Simulation summary

Q: What does MS-B86bl give for Fe2 Si1 Zn1 (P4/mmm, #123)?
A: The atomic volume is 11.1 Å³ per atom.

Task: estimate the PBEsol result for Ge3 S1 Se3 Sn1 (Cm, #8).
Answer: E_form -0.29 eV per atom

Task: estimate the r²SCAN result for C2 Cu1 Rb1 (P4₂/mmc, #131).
Answer: single-crystal elastic constant C33 17.92 GPa, single-crystal elastic constant C44 3.14 GPa and νH 0.303

Task: estimate the revTPSS result for Cu1 La1 O3 (R3̄c, #167).
Answer: near-Fermi-level density of states (DOS, window half-width ≈ 0.2 eV) 0.262 states/eV per atom

Task: estimate the OFR2 result for Bi1 In1 Sn1 (Cm, #8).
Answer: theoretical electronic band gap 0.00 eV

Task: estimate the PBEsol+U result for La1 Mn1 O6 Sb1 (P312, #149).
Answer: net magnetic moment μ 0.33 μ_B/atom

Q: What does vdW-DF-cx give for P1 Pb1 (P3̄m1, #164)?
A: The near-Fermi-level density of states (DOS, window half-width ≈ 0.2 eV) is 0.568 states/eV per atom and the average electron speed at the Fermi level is 7.802 10⁵ m/s.

Q: What does OFR2 give for Ir1 Rh1 Si2 (P2₁/m, #11) (+1% biaxial strain in the (010) plane, other dimensions held)?
A: The strain-induced change in total energy is 4.634 meV/atom and the mean in-plane stress σ∥ (positive = tensile) is 5.534 GPa.

Q: What does HSE06 give for Ge3 Se1 Te2 (Pmmn, #59)?
A: The longest Ge bond length in the first coordination shell is 3.204 Å.

Q: What does MACE-MPA-0 (machine-learned potential) give for Hg1 Pb4 Te5 (C2/m, #12)?
A: The E_form is -0.34 eV per atom.

Task: estimate the vdW-DF-cx result for Pb2 S3 Te1 Zn2 (Amm2, #38) (at 3 GPa) (remark: doubtful: the gap is so narrow that the bands may be crossed or inverted).
Answer: theoretical electronic band gap 0.03 eV

Experimentally, C6H18SSi2 (C2/c) has a volume of 10.43 Å³/atom (100 K, diffraction).
Task: estimate the rVV10 result for C₆H₁₈SSi₂ (C2/c, #15).
Answer: atomic volume 9.7 Å³ per atom

In the lab, V2O3 (monoclinic, antiferromagnetic insulator, C2/c) shows a band gap of 0.75 eV (single crystal, optical conductivity).
Task: estimate the HSE06 result for corundum-type V2O3 (R-3c) (remark: doubtful).
Answer: theoretical electronic band gap 0.71 eV

As measured, unstrained Mg14Si5O24 (Pbam) has a volume of 9.72 Å³/atom (diffraction).
Q: What does AM05 give for Anh-B (Mg₁₄Si₅O₂₄) (+1% biaxial strain in the (001) plane)?
A: The atomic volume is 10.1 Å³ per atom.

Q: What does LDA give for Hf2 S1 Se5 V1 (P3m1, #156)?
A: The net magnetic moment μ is 0.12 μ_B/atom.

Task: estimate the HSE06 result for Ti2O (P42/mnm).
Answer: theoretical electronic band gap 0.00 eV

In the lab, LiTaO3 (trigonal, R3c) at ambient pressure shows a refractive index of 2.176 (at 633 nm).
Task: estimate the HSE06+BSE result for LiTaO3 (Pnma) (at 6 GPa).
Answer: refractive index at 589 nm including excitonic effects 2.327

Task: estimate the HSEsol result for Pt6 Se7 Te1 (Cm, #8).
Answer: theoretical electronic band gap 0.00 eV

Q: What does PET-OMat-S (machine-learned potential) give for C2 Co1 Mn1 (Pm, #6) (remark: without LO-TO splitting)?
A: The highest phonon wavenumber at q = 0 (without LO–TO splitting) is 1059 cm⁻¹.

Task: estimate the r²SCAN result for Cd2 P1 Sb3 Sn2 (C2, #5) (+2.4% biaxial strain in the (001) plane).
Answer: lattice parameter along the a axis 14.38 Å, b 6.590 Å, lattice parameter c 6.248 Å, mass density 5.375 g/cm³, ⟨dNN⟩ 2.688 Å and d_min(Sn–first shell) 2.589 Å

Task: estimate the PBEsol+D3(BJ) result for Al2 As4 In4 P1 Sb1 (Cm, #8).
Answer: me* 0.03 mₑ

Task: estimate the HSE06 result for Br1 Cl6 Cs2 Cu1 (I4/mmm, #139) (+1.5% shear strain between [001] and [100]).
Answer: me* 0.63 mₑ

Experimentally, unstrained MnTe (P63/mmc) has a band gap of 1.27 eV.
Q: What does PBEsol+DMFT give for manganese monotelluride (P4₂/mnm, #136) (on the lattice of ZnTe)?
A: The theoretical electronic band gap is 0.00 eV.

Q: What does HISS give for Nb4W2AgCu (R-3m)?
A: The atomic volume is 16.6 Å³ per atom.

Task: estimate the rev-vdW-DF2 result for Br4 Hg1 In1 (P1̄, #2).
Answer: E_form -0.86 eV per atom

Task: estimate the PBEsol result for Ni3 Pt2 (I4/mmm, #139).
Answer: theoretical electronic band gap 0.00 eV

Task: estimate the HSE06 result for Mg2 O7 Zn5 (Imm2, #44) (remark: doubtful: it includes the strain energy of another functional's geometry).
Answer: E_form -1.89 eV per atom

Q: What does r2SCAN+D3(BJ)-ATM give for C6H8FNS2 (P41) (remark: doubtful)?
A: The me* is 5.80 mₑ.

Task: estimate the rMS-RPBEl result for Ni2 Pd1 (P3̄m1, #164).
Answer: theoretical electronic band gap 0.00 eV

Task: estimate the r²SCAN result for Ni6 Rh3 Ta1 V2 (C2/m, #12) (+1.5% biaxial strain in the (100) plane).
Answer: atomic volume 12.4 Å³ per atom

Task: estimate the LDA result for Ba1 N2 Zr1 (R3̄m, #166) (+1.6% biaxial strain in the (10-10) plane).
Answer: average electron speed at the Fermi level 3.074 10⁵ m/s

Task: estimate the vdW-DF2 result for CdBr3 (C2) (remark: doubtful: it relaxed to a cell whose proportions differ from the given one's by over 8%).
Answer: E_form -0.92 eV per atom